DFT results

## Sn$_{2}$TiO$_{4}$ (P4$_{2}$/mbc, #135), biaxially strained by +3% in the (001) plane
PBEsol results
calculated band gap: 1.13 eV
experimental value: Sn2TiO4 (P42/mbc): optical gap 1.5 eV (roughly, the onset of the photovoltage, at an unstated temperature, by surface photovoltage spectroscopy, on a powder)

## Sc$_{2}$NaAgTe$_{4}$ (Ima2, #46)
HSE06 results
calculated band gap: 1.34 eV

## Co2Au2InSb (P-6m2)
PBEsol+DMFT results
calculated band gap: 0.00 eV

## SnAg$_{3}$Au$_{3}$In$_{5}$ (P3m1, #156)
AM05 results
calculated band gap: 0.00 eV

## CoNi$_{3}$ (P$\bar{6}$m2, #187), biaxially strained by +1% in the (0001) plane
HSE06 results
calculated band gap: 0.00 eV

## MgCrRh$_{4}$Ga$_{2}$ (P4/mmm, #123)
HSE06 results
calculated band gap: 0.00 eV

## cubic BaZrO3 (Pm-3m)
PBEsol+U results
calculated band gap: 3.17 eV
experimental value: band gap 5.3 eV (cubic perovskite)

## HfSn$_{2}$ZrS$_{8}$ (C2/m, #12)
HSE06 results
calculated band gap: 1.21 eV